Computed values

## BiKO2 (R-3m, #166)
SevenNet-0 (machine-learned potential) results
bulk modulus: 57 GPa

## AlN3Sc2 (P-3m1, #164)
DFT-LDA results
remark: doubtful: the gap is so narrow that the bands may be inverted
hole mass (harmonic mean over directions): 0.431 m_e

## chalcopyrite-type Sb2SnZn, under 2 GPa
optB88-vdW results
volume: 31.4 Å³ per atom

## ordered Ta0.5Nb0.5O2 (Pmmm, #47)
SevenNet-0 (machine-learned potential) results
shear modulus (Hill average): 69.46 GPa
Young's modulus (Hill average): 188.5 GPa
Poisson's ratio (Hill average): 0.357
longitudinal speed of sound in a polycrystal: 6.357 km/s
transverse speed of sound in a polycrystal: 3.001 km/s
elastic Debye temperature: 437.6 K

## Ga6N5P (P31m, #157), +1.5% (0001) biaxial strain
GGA-PBEsol results
energy relative to the unstrained cell: 6.152 meV/atom
mean in-plane stress, positive in tension: 5.078 GPa

## half-Heusler AsCoTi
GGA-PBE results
energy of formation: -0.81 eV per atom

## Co (Fm-3m, #225)
GGA-PBEsol results
volume: 10.4 Å³ per atom
measured: volume 11.13 Å³/atom (diffraction)

## MnAl3O6 (R3)
GGA-PBEsol results
density: 4.308 g/cm³
mean distance to the nearest neighbour: 1.878 Å
lattice constant a: 4.848 Å
lattice constant c: 13.17 Å
mean distance from the Mn site to its 6 nearest neighbours: 2.010 Å

## Ge3ZrSn2O9 (Cmmm)
r²SCAN results
mean electron mass: 0.69 electron masses

## LiLaVAs2 (Pmmm), +3.6% biaxial strain in the (100) plane, other dimensions held
GGA-PBEsol results
mean distance to the nearest neighbour: 2.717 Å
shortest distance from As to its first shell of neighbours: 2.559 Å
longest distance from As to its first shell of neighbours: 3.261 Å

## Mg3SSeTe (P3m1)
GGA-PBEsol results
calculated band gap: 1.36 eV

## cubic perovskite NbO3Sr (Pm-3m, #221)
DFT-LDA results
volume: 12.7 Å³ per atom
measured: NbO3Sr (Pnma): volume 13.07 Å³/atom (diffraction)

## HgI6Pb2 (P3m1, #156)
rev-vdW-DF2 results
mean electron mass: 0.79 electron masses

## SnTe4Zr, ultrathin sheet, uniaxially strained by +2.4% along a shortest lattice vector
DFT-LDA results
calculated band gap: 0.00 eV

## In4Ni (I4/mmm, #139)
r²SCAN results
density of states within about 0.2 eV of the Fermi level: 0.403 states/eV per atom

## GaScAlN3 (I4mm)
PET-OMat-S (machine-learned potential) results
energy of formation: -1.01 eV per atom

## In3GaP2As2 (Pmm2)
PBEsol+D3(BJ) results
remark: doubtful: the gap is so narrow that the bands may be crossed or inverted
calculated smallest direct gap: 0.074 eV

## AsBrCd2 (P-6m2, #187), in the Cd2AsI lattice
GGA-PBEsol results
density of states within about 0.2 eV of the Fermi level: 0.297 states/eV per atom
mean Fermi velocity: 4.351 10⁵ m/s

## Hf5N6Ti (P4/mmm, #123)
SCAN results
density of states within about 0.4 eV of the Fermi level: 0.322 states/eV per atom

## GeO6Si2 (C2, #5)
rigid-ion Morse (force field) results
volume: 13.7 Å³ per atom

## tetragonal BaO2 (I4/mmm, #139), [001]–[100] shear strain: +1.8%
PET-OMAD-S+D3(BJ) (machine-learned potential) results
energy relative to the unstrained cell: 0.440 meV/atom
shear stress: 0.506 GPa

## O7WZn4 (F-43m, #216), -1% (111) biaxial strain
DFT-LDA results
calculated smallest direct gap: 2.823 eV

## BaSrHf2S6 (P-6m2)
PW91 results
calculated band gap: 0.00 eV

## Na3GaF6 (Fm-3m)
GGA-PBEsol results
mean electron mass: 0.55 electron masses